Task: estimate the r2SCAN meta-GGA result for Ta4FeP (space group P4/mcc).
Answer: mean atomic volume 15.6 Å3/atom

Q: What does r2SCAN+rVV10 give for Ba8Pt5 (space group Amm2)?
A: The mean atomic volume is 34.1 Å3/atom.

Task: estimate the r2SCAN+rVV10 result for Rb3Ta(O2)4 (space group I-42m).
Answer: mean atomic volume 16.2 Å3/atom
In the lab, Rb3Ta(O2)4 (I-42m) shows a volume of 16.76 Å³/atom (diffraction).

Q: What does r2SCAN+rVV10 give for NdRh3B2 (space group P6/mmm)?
A: The mean atomic volume is 13.3 Å3/atom.
Experiment gives it a volume of 13.33 Å³/atom (diffraction).

Q: What does HSEsol give for Ba2CaTeO6 (space group Fm-3m)?
A: The mean atomic volume is 14.4 Å3/atom.

Q: What does HSE06 hybrid DFT give for RbAs3O8 (space group C2/c)?
A: The mean atomic volume is 14.6 Å3/atom.

Task: estimate the r2SCAN+rVV10 result for Zn4MnIn2Te8 (space group I-4m2).
Answer: mean atomic volume 31.0 Å3/atom

Task: estimate the r2SCAN+U result for Ni5MnO4(BO3)2 (space group Pnma).
Answer: mean atomic volume 9.2 Å3/atom

Task: estimate the r2SCANh result for Sr15ZnGe16O48 (space group I4mm) (no spin).
Answer: mean atomic volume 10.9 Å3/atom

Task: estimate the r2SCAN meta-GGA result for OsAsSe (space group P21/c).
Answer: mean atomic volume 17.8 Å3/atom

Q: What does r2SCAN+rVV10 give for Ag2MoBr6 (space group R-3)?
A: The mean atomic volume is 26.5 Å3/atom.

Task: estimate the r2SCAN meta-GGA result for Hf2CSe (space group P63/mmc).
Answer: mean atomic volume 15.8 Å3/atom

Q: What does r2SCAN meta-GGA give for Mn5Pd (space group Cmmm)?
A: The mean atomic volume is 14.6 Å3/atom.

Q: What does r2SCAN+rVV10 give for MgNi2Bi4 (space group Cmcm)?
A: The mean atomic volume is 23.9 Å3/atom.

Task: estimate the r2SCANh result for Ni3AlO6 (space group P-3m1).
Answer: mean atomic volume 9.7 Å3/atom

Task: estimate the r2SCAN meta-GGA result for V4AlGeC2 (space group P-6m2).
Answer: mean atomic volume 11.8 Å3/atom

Task: estimate the DFT (PBEsol) result for CuScS2 (space group P3m1).
Answer: mean atomic volume 17.5 Å3/atom
As measured, it has a volume of 18.40 Å³/atom (diffraction).

Q: What does r2SCAN+rVV10 give for titanium(IV) carbonate (space group R-3)?
A: The mean atomic volume is 11.1 Å3/atom.

Task: estimate the r2SCANh result for Ba7BeSn12O32 (space group Cm).
Answer: mean atomic volume 16.0 Å3/atom

Task: estimate the r2SCANh result for Pb16ZrTi7O32 (space group Cm).
Answer: mean atomic volume 18.0 Å3/atom

Task: estimate the r2SCAN meta-GGA result for Ni3Sn2Sb (space group Cmcm).
Answer: mean atomic volume 17.0 Å3/atom

Q: What does r2SCAN meta-GGA give for Ni15ZnSi24 (space group P3m1)?
A: The mean atomic volume is 13.0 Å3/atom.

Q: What does r2SCAN meta-GGA give for Ca7CdHf12O32 (space group Cm)?
A: The mean atomic volume is 14.0 Å3/atom.

Task: estimate the DFT-LDA result for Zn3BeSe4 (space group I-42m).
Answer: mean atomic volume 20.1 Å3/atom